## SnBr4 in #14
HSE06@PBE results
calculated VBM–CBM gap: 3.69 eV

## Zn2InAl3O8 in #8
HSE06@PBE results
calculated VBM–CBM gap: 3.91 eV

## GaAlN2 in P4/mmm, on the lattice of ScAlN2
DFT-r2SCAN results
calculated VBM–CBM gap: 0.89 eV

## TiSiO4 in #216
DFT-HSE06 results
calculated VBM–CBM gap: 5.74 eV

## Hg4TeSe3 in P-43m, +2% biaxial strain in the (001) plane
DFT-PBE results
calculated VBM–CBM gap: 0.00 eV

## As4OSe4Te in #8
DFT-HSE06 results
remark: doubtful: the step to a band edge, which was taken from another method's bands, may not hold here
calculated VBM–CBM gap: 0.00 eV

## NbWAl10 in #148, [0001] axis strained uniaxially by -1%
DFT-r2SCAN results
calculated VBM–CBM gap: 0.00 eV

## Hf2SnO6 in #164, under an applied pressure of 10 GPa
DFT-r2SCAN results
calculated VBM–CBM gap: 3.65 eV

## SnCdTe2 in #166, applied [0001]–[11-20] shear of +1.12%
DFT-PBEsol results
calculated VBM–CBM gap: 0.00 eV

## GaAlO3 in #160, (11-20) plane strained biaxially by -0.8%
WC results
calculated VBM–CBM gap: 2.97 eV
measured: GaAlO3 (alloy, R-3c): band gap = 6.45 eV (film, XPS energy-loss onset)

## KScSn2O6 in #123
DFT-PBEsol results
calculated VBM–CBM gap: 1.04 eV

## In3PAs2 in #156, (0001) plane strained biaxially by +3%
DFT-HSE06 results
remark: doubtful: the step to a band edge, which was taken from another method's bands, may not hold here
calculated VBM–CBM gap: 0.15 eV
measured: unstrained In3PAs2 (alloy, F-43m): band gap = 0.7 eV (0 K, transmission edge and photoluminescence)

## HfSeS, sheet
DFT-PBEsol results
calculated VBM–CBM gap: 0.64 eV

## MgZn2O3 in P3m1, +0.75% biaxial strain in the (0001) plane
HSE06@PBE results
calculated VBM–CBM gap: 3.00 eV
measured: MgZn2O3 (alloy, P63mc): band gap = 3.99 eV (film, optical transmission)

## Ag in #139
DFT-PBEsol results
calculated VBM–CBM gap: 0.00 eV
measured: Ag (Fm-3m): band gap = 0 eV (a metal, no gap)

## alpha-AgF2
optB88-vdW results
calculated VBM–CBM gap: 0.00 eV
measured: band gap = 2.2 eV (alpha-AgF2, ceramic, spectroscopic ellipsometry)

## CoIrCl6, sheet
DFT (LDA) results
calculated VBM–CBM gap: 1.09 eV

## ordered Hf0.375Ti0.625Si in #6
rVV10 results
calculated VBM–CBM gap: 0.00 eV

## SnO2 in #61
DFT-PBE results
calculated VBM–CBM gap: 0.93 eV
measured: SnO2 (rutile, P42/mnm): band gap = 3.54 eV (298 K, direct)

## B6AsSb5 in #8
DFT-PBEsol results
calculated VBM–CBM gap: 0.62 eV

## GeBi2Sb2Se7 in #156, applied [1-100]–[0001] shear of +4.5%
PBE0@PBE results
remark: doubtful: the step to a band edge, which was taken from another method's bands, may not hold here
calculated VBM–CBM gap: 0.71 eV

## ordered SnS1.75Se0.25 in #156, [0001] axis strained uniaxially by +4.5%
PBEsol+D3(BJ) results
calculated VBM–CBM gap: 0.49 eV

## ordered Sn0.5Si0.5O2 in #4, (001) plane strained biaxially by +3%
DFT-PBE results
calculated VBM–CBM gap: 2.88 eV

## Cd2SSe in P3m1, P3m1 order with 33% unlike pairs
DFT-HSE06 results
calculated VBM–CBM gap: 1.74 eV

## YMn3Nb3Ge6 in #183
vdW-DF-C09 results
calculated VBM–CBM gap: 0.00 eV

## Sr2Bi2O4BrCl in #38
HSE06@PBE results
calculated VBM–CBM gap: 4.37 eV

## PbZnTe2 in P-6m2, at 0.5 GPa
PBE+D3(BJ)+U results
calculated VBM–CBM gap: 0.28 eV

## Sn2GeSiO8 in #6, under biaxial strain of +1.5% in the (001) plane, other dimensions fixed
HSE06@PBE results
calculated VBM–CBM gap: 2.56 eV

## half-Heusler ScPdSb in F-43m, +0.75% biaxial strain in the (110) plane
HSEsol results
calculated VBM–CBM gap: 0.42 eV
measured: unstrained ScPdSb (F-43m): band gap = 0.23 eV

## Zr2InB in #194, applied [11-20]–[1-100] shear of +4.5%
rSCAN results
calculated VBM–CBM gap: 0.00 eV

## TiVCSn in P3m1, on the lattice of GaVCSn
revTPSS results
calculated VBM–CBM gap: 0.00 eV

## AlBN2 in #156, under an applied pressure of 20 GPa
GW (G0W0@PBE) results
calculated VBM–CBM gap: 5.30 eV